Computed values

When C16H11N3 (P-1) at ambient pressure is measured, the volume is 9.89 Å³/atom (293 K, diffraction). HSE06+D3 predicts that C16H11N3 (P-1, No. 2) (at p = 2 GPa) has a volume of 8.7 Å³ per atom. r2SCAN predicts that ZnHg4S4Se (R3m, No. 160) has a volume of 25.4 Å³ per atom. PBEsol predicts that CsClF2 (P63/mmc) has a volume of 29.4 Å³ per atom. PBEsol gives Pb4Hg2SeTe5 (Cm) a volume of 36.1 Å³ per atom. PBEsol gives Ag3Co5 (P3m1, No. 156) (FM state) a volume of 12.9 Å³ per atom. In the lab, unstrained TeO2 (P212121) shows a volume of 15.23 Å³/atom (diffraction). PET-MAD-S 1.6 (machine-learned potential) predicts that γ-TeO2 (P212121, No. 19) (under uniaxial strain of +2% in the [001] direction) has a volume of 15.8 Å³ per atom. PBEsol gives ErIrSi3 (I4mm) a volume of 16.7 Å³ per atom. PET-OMat-S (machine-learned potential) gives Al3Mo5 (I4/mcm, No. 140) (at p = 4 GPa) a volume of 15.1 Å³ per atom.